Calculated properties

Within r²SCAN, Ca3PdN in Pm-3m, #221 is found to have a theoretical band gap of 0.00 eV.

LiSc5Al2 in P4/mmm, #123 was studied in r²SCAN, where its density equals 2.81 g/cm³, its energy above competing phases equals 94 meV/atom, its cohesive energy equals 3.80 eV/atom and its states at Fermi level equals 0.91 per eV per atom.

Li5Zn2N3 in R-3m was studied in r2SCANh, where its theoretical band gap equals 1.74 eV.

As measured, FeSi2 (Cmce) has a Young's modulus of 205 GPa. orthorhombic iron disilicide was studied in r²SCAN, where its shear modulus equals 147 GPa and its Young's modulus equals 354 GPa.

Within r²SCAN, MgRe2N4 in Cmc21, #36 is found to have a net magnetic moment of 0.00 μB per atom.

The (100) surface of TaSbO5 in P21/c was studied in r²SCAN, where its ionization potential equals 7.45 eV.

Mg5NbRh4 in Cmmm, #65 was studied in r²SCAN, where its volume equals 16.2 Å³ per atom.

Within r²SCAN, the (211) facet of CaCuGe3 in Pm-3n, #223 (remark: perhaps lowered by a distortion) is found to have a surface energy of 0.46 J/m².

Ho3N2 in P-3m1 was studied in r2SCAN+D4, where its bulk modulus equals 112 GPa.

Cd2AlSbO6 in P21/c, #14 was studied in r²SCAN, where its net magnetic moment equals 0.00 μB per atom.

Within r2SCAN+rVV10, Sr11Sb4Te5 in Cc, #9 is found to have a volume of 36.4 Å³ per atom.

Within r²SCAN, a neutral vacant oxygen site in gallium molybdate in Pbcn, #60 is found to have a change of the net moment by a vacancy of 0.00 μB.

Within HSE06, ScAlV2O6 in R3, #146 is found to have a theoretical band gap of 2.82 eV.

Within r²SCAN, half-Heusler ZrNiSb is found to have a volume of 19.0 Å³ per atom.

Experiment gives Ba2ZnTeO6 (12-layer polytype, R-3m) a bulk modulus of 108 GPa (powder, synchrotron X-ray diffraction in a diamond anvil cell with neon). Within r²SCAN, Ba2ZnTeO6 in Fm-3m is found to have a bulk modulus of 133 GPa.

Within HSE06, tetragonal rubidium cadmium fluoride is found to have a theoretical band gap of 5.28 eV.

TlSe-type In0.5Ga0.5Se was studied in HSE06, where its theoretical band gap equals 0.11 eV.

Within r²SCAN, the (111) facet of CaAg2V4O12 in P4/nbm, #125 is found to have an ionization potential of 6.83 eV.

The (210) facet of TiW2O6 in P42/mnm, #136 was studied in r²SCAN, where its surface energy equals 1.50 J/m².

RbZr2OTe2 in P4/mmm, #123 was studied in r2SCAN+rVV10, where its formation energy equals -1.75 eV per atom.

Within r2SCAN+U, KWO3 in Pm-3m, #221 is found to have a bulk modulus of 205 GPa.

Hf4O2N3 in R-3m was studied in r²SCAN, where its formation energy equals -2.39 eV per atom.

Within r²SCAN, the (001) facet of Zr8Ru2N5 in P4/nmm, #129 is found to have a surface energy of 1.33 J/m².

Within r2SCAN+rVV10, In3Ga3As2Se6 in P2, #3 is found to have a bulk modulus of 39 GPa.

Within r2SCAN+rVV10, Sr6Zn3Ga2Ge2Se16 in I213, #199 is found to have a density of 4.92 g/cm³ and a cohesive energy of 3.90 eV/atom.

Within HSE06, SrB7C2N4H3 in P1, #1 is found to have a volume of 10.8 Å³ per atom.

Within r²SCAN, CaLa2ZrO6 in Ibca, #73 is found to have a bulk modulus of 126 GPa.

Zr4Nb4Si8Sb4Se3S in P4mm, #99 was studied in r²SCAN, where its formation energy equals -0.84 eV per atom.

Within r²SCAN, the (021) surface of HfTi2Si6 in Cmcm is found to have a work function of 4.66 eV.

Within r²SCAN, the (11-20) surface of Nb2Re in P-3m1 is found to have a work function of 4.46 eV.

Within r2SCAN+rVV10, the (101) facet of RbKCuP in Pnma, #62 is found to have a semilocal electron affinity of 0.74 eV and a semilocal ionisation energy of 1.91 eV.

MoIr2Pt6 in P-31m was studied in r²SCAN, where its formation energy equals -0.12 eV per atom.